{"compound": "α-NiS", "method": "B3LYP", "volume [Å^3/atom]": 15.2, "experimental value": "volume 13.60 Å³/atom (diffraction)"}
{"compound": "LiO8W2Yb", "space_group": "#13", "method": "r²SCANh", "computed minimum direct band gap [eV]": 3.18}